## SrMg3Cu8 (P3m1)
r²SCAN results
cell parameter a: 5.023 Å
unit cell dimension c: 8.407 Å

## Gd3SbO7 (Cmcm)
GGA-PBEsol results
cell parameter a: 7.460 Å
length of lattice vector b: 10.59 Å
unit cell dimension c: 7.535 Å

## Mn3Si (Fm-3m), point defect Au_Si, 1 in every 8 substituted
GGA-PBEsol results
remark: doubtful
cell parameter a: 5.610 Å
mean distance between the dopant and its 8 nearest neighbours: 2.550 Å
change in average atomic volume: 2.468 %

## ZrPdSi (Pnma), point defect Zn_Si, 12.5% Zn-doped
r²SCAN results
cell parameter a: 6.640 Å
length of lattice vector b: 3.897 Å
unit cell dimension c: 7.650 Å
mean distance between the dopant and its 9 nearest neighbours: 2.709 Å
change in average atomic volume: 0.491 %

## SrZn2O3 (Immm)
r²SCAN results
cell parameter a: 3.322 Å
length of lattice vector b: 4.261 Å
unit cell dimension c: 10.43 Å

## Ca2LaIn9 (P4/mmm), point defect Sc_Ca, 1 in every 4 substituted
r²SCAN results
cell parameter a: 4.689 Å
unit cell dimension c: 13.95 Å
mean distance between the dopant and its 12 nearest neighbours: 3.240 Å
change in average atomic volume: -2.062 %

## AgAsS (Pnma)
r²SCAN results
cell parameter a: 12.03 Å
length of lattice vector b: 3.873 Å
unit cell dimension c: 6.039 Å

## tavorite-type VPO4F
GGA-PBEsol results
cell parameter a: 7.160 Å
length of lattice vector b: 7.221 Å
unit cell dimension c: 7.175 Å

## Mg2SiSe4 (Fd-3m)
r²SCAN results
cell parameter a: 10.74 Å
volumetric mass density: 4.212 g/cm3
mean distance to the closest neighbouring atom: 2.421 Å
mean interatomic distance between silicon and its 4 nearest neighbouring atoms: 2.312 Å

## ordered Ge0.4375Si0.5625 (Cm), point defect P_Si (site 7 of 9), 3.7% P-doped
r²SCAN results
remark: doubtful: the k-mesh, or the interpolation on it, may be too coarse
cell parameter a: 12.97 Å
length of lattice vector b: 3.937 Å
unit cell dimension c: 13.47 Å

## CuMn2Sn2 (Pmma)
r²SCAN results
cell parameter a: 5.402 Å
length of lattice vector b: 4.328 Å
unit cell dimension c: 7.592 Å

## Y2Al3Si2 (C2/m), point defect Ta_Y, 1 in every 8 substituted
r²SCAN results
cell parameter a: 10.01 Å
length of lattice vector b: 3.997 Å
unit cell dimension c: 6.566 Å
mean distance between the dopant and its 11 nearest neighbours: 2.934 Å
change in average atomic volume: -3.050 %

## C15 ScNi2
r²SCAN results
cell parameter a: 6.848 Å
measured: a = 6.906 Å (diffraction)

## ordered Ta2W2.5Mo0.5 (P4/mmm), point defect Hf_Ta (site 1 of 2), 1 in every 16 substituted
r²SCAN results
cell parameter a: 3.214 Å
unit cell dimension c: 16.10 Å
mean distance between the dopant and its 8 nearest neighbours: 2.821 Å
change in average atomic volume: 0.386 %

## ZrPtPdIn (F-43m)
r²SCAN results
cell parameter a: 6.593 Å
volumetric mass density: 11.77 g/cm3
mean distance to the closest neighbouring atom: 2.855 Å
shortest interatomic contact: 2.855 Å

## hexagonal Ga2S3, point defect Ge_S (site 3 of 3), 1 in every 18 substituted
r²SCAN results
cell parameter a: 6.526 Å
unit cell dimension c: 18.02 Å
mean distance between the dopant and its 2 nearest neighbours: 2.465 Å
change in average atomic volume: 0.702 %